When RuSb2 (Pnnm) is measured, the volume is 21.05 Å³/atom (diffraction). At the PBE0 level, marcasite-type RuSb2 (Pnnm) shows an average volume per atom of 21.0 Å³ per atom.
Measurements on CaMgSi2O6 (C2/c) find a volume of 10.98 Å³/atom (diffraction). At the r²SCAN level, diopside (CaMgSi2O6) shows an average volume per atom of 10.9 Å³ per atom.
Experiment gives FeCr2O4 (Fd-3m) a shear modulus of 104.9 GPa (chromite, spinel, single crystal, 298 K), a C11 of 322 GPa (chromite, spinel, single crystal, 298 K) and a C12 of 143.7 GPa (chromite, single crystal, 298 K). According to AM05, FeCr2O4 (Fd-3m) has a rigidity modulus μ of the isotropic aggregate of 59.4 GPa, a Young's modulus (isotropic average) of 161 GPa, a Poisson coefficient ν in the isotropic approximation of 0.358, a C11 of 257 GPa, a C12 of 156 GPa and a C13 of 156 GPa.
In the lab, GaP (F-43m) shows a bulk modulus of 87.5 GPa (zinc blende, single crystal, single-crystal XRD in diamond anvil cell). According to r2SCAN+rVV10, zinc-blende GaP (F-43m) has a bulk modulus B of 90 GPa.
In experiments on HgGa2Se4 (I-4), the smallest direct gap is 1.95 eV (thiogallate, 300 K, optical). According to r2SCAN with spin-orbit coupling, defect chalcopyrite HgGa2Se4 (on the r2SCAN+rVV10 structure) has a theoretical direct band gap of 1.32 eV.
At the BEEF-vdW level, Ba2CuTeO6 (C2/m) (remark: it relaxed far from the starting structure) shows a theoretical E_g of 0.77 eV.
When FeSiO3 (Pbca) is measured, the bulk modulus is 101 GPa (295 K, Voigt-Reuss-Hill average of measured elastic constants). According to r2SCAN+D4, Reuss's bound, as under hydrostatic pressure, FeSiO3 (Pbca) has a bulk modulus B of 92 GPa.
When Ti2CS (P63/mmc) is measured, the Debye temperature is 765 K (hexagonal 211 MAX phase, ceramic, calorimetric, specific heat). At the HSEsol level, Ti2CS MAX phase shows a Debye characteristic temperature of 814 K.
Experiment gives ZrCo (Pm-3m) a formation enthalpy of -71.6 kJ/mol (298 K, direct synthesis calorimetry). At the r2SCAN+rVV10 level, CsCl-type ZrCo shows a heat of formation of -0.32 eV/atom.
According to r2SCAN0, tetragonal NaBH4 (P42/nmc) has a rigidity modulus μ of the isotropic aggregate of 12.3 GPa, a Young's modulus (isotropic average) of 31.2 GPa and a Poisson coefficient ν in the isotropic approximation of 0.269.
When Zn4Si2O7(OH)2·H2O (Imm2) is measured, the volume is 11.53 Å³/atom (diffraction). According to PBE0, Zn4Si2O7(OH)2·H2O (Imm2) has an average volume per atom of 11.6 Å³ per atom.
According to r2SCAN+rVV10, catangasite (Ca3Ga3TaSi2O14) has a bulk modulus B of 117 GPa.
Experimentally, Ga2S3 (γ, F-43m) has a zone-centre LO phonon of 10.8 THz, or 360 cm⁻¹ (298 K, infrared reflectivity). According to r2SCANh, monoclinic Ga2S3 (Cc) (remark: the highest of several in any direction) has a zone-centre longitudinal optic mode frequency of 441 1/cm.
Experimentally, TlCuSe2 (I-42d) has a volume of 24.81 Å³/atom (diffraction). At the vdW-DF-cx level, TlCuSe2 (I-42d) shows an average volume per atom of 25.6 Å³ per atom.
Experimentally, K3CdB5O10 (P21/c) has a volume of 13.75 Å³/atom (296 K, diffraction). At the r²SCAN level, K3CdB5O10 (P21/c) shows an average volume per atom of 13.5 Å³ per atom.
Experimentally, CaS (Fm-3m) has a formation enthalpy of -480 kJ/mol (298 K). According to BLYP, rock-salt CaS has a heat of formation of -2.30 eV/atom.